{"compound": "α-copper gallium oxide", "method": "DD-RSH-CAM with spin-orbit coupling", "calculated E_g [eV]": 3.14, "experiment": "band gap = 2.55 eV (powder, optical absorption)"}
{"compound": "CaRbSb", "space_group": "P4/nmm", "method": "rev-vdW-DF2", "calculated E_g [eV]": 1.57}
{"compound": "AlGaMgS₄", "space_group": "I-4", "method": "HSE06", "calculated E_g [eV]": 4.30}
{"compound": "Bi3AlS6", "space_group": "Cmc21", "method": "HSE06", "calculated E_g [eV]": 2.22}
{"compound": "Sn7GeO16", "space_group": "Immm", "method": "HSE06", "calculated E_g [eV]": 2.93}
{"compound": "SnCaBa", "space_group": "Pnma", "method": "HSE06", "calculated E_g [eV]": 0.63}
{"compound": "Zn2SiO5", "space_group": "Imm2", "method": "DD-r²SCANH with spin-orbit coupling", "calculated E_g [eV]": 6.66}
{"compound": "Na₂Te₄O₉ (sodium tetratellurite)", "space_group": "P-1", "method": "DD-r²SCANH with spin-orbit coupling", "calculated E_g [eV]": 5.21}
{"compound": "In₂HgSe₃", "space_group": "C2/m", "method": "HSE06", "calculated E_g [eV]": 1.84}
{"compound": "ZrNbO4F", "space_group": "Cc", "method": "HSE06", "calculated E_g [eV]": 4.77}
{"compound": "AgCdGaTe3", "space_group": "Cc", "method": "HSE06", "calculated E_g [eV]": 1.11}
{"compound": "AgPS3", "space_group": "C2/m", "method": "HSE06", "calculated E_g [eV]": 2.34}
{"compound": "Ru₃Sr₂O₈", "space_group": "C2/m", "method": "HSE06", "calculated E_g [eV]": 1.90}
{"compound": "Al₄ZnAs₄Se", "space_group": "R3m", "method": "G0W0 with spin-orbit coupling", "calculated E_g [eV]": 2.37}
{"compound": "Ca4ZnO5", "space_group": "C2/m", "method": "HSE06", "calculated E_g [eV]": 4.98}
{"compound": "GaSiO₃", "space_group": "P-31m", "method": "HSE06", "calculated E_g [eV]": 5.25}
{"compound": "InYS₃", "space_group": "P2₁/m", "method": "DD-r²SCANH with spin-orbit coupling", "calculated E_g [eV]": 3.58}
{"compound": "Zn2NI", "space_group": "Pnma", "method": "DD-r²SCANH with spin-orbit coupling", "calculated E_g [eV]": 3.30}
{"compound": "ordered Hg₀.₈Cd₀.₂Te₀.₂Se₀.₈", "space_group": "I-4m2", "method": "HSE06", "calculated E_g [eV]": 0.00}
{"compound": "kaolinite Al₂Si₂O₉H₄", "method": "HSE06", "calculated E_g [eV]": 7.08}
{"compound": "NbCuO₃", "space_group": "C2/m", "method": "HSE06", "calculated E_g [eV]": 2.37, "experiment": "band gap = 2.0 eV"}
{"compound": "Y₅Si₃N₉", "space_group": "Cmce", "method": "HSE06", "calculated E_g [eV]": 3.03}
{"compound": "Ca2CdAs2", "space_group": "Cmc21", "method": "HSE06", "calculated E_g [eV]": 1.57, "experiment": "band gap = 1.0 eV (UV/vis absorption)"}
{"compound": "Al₃AuNb₂", "space_group": "P4/mmm", "method": "rev-vdW-DF2", "calculated E_g [eV]": 0.00}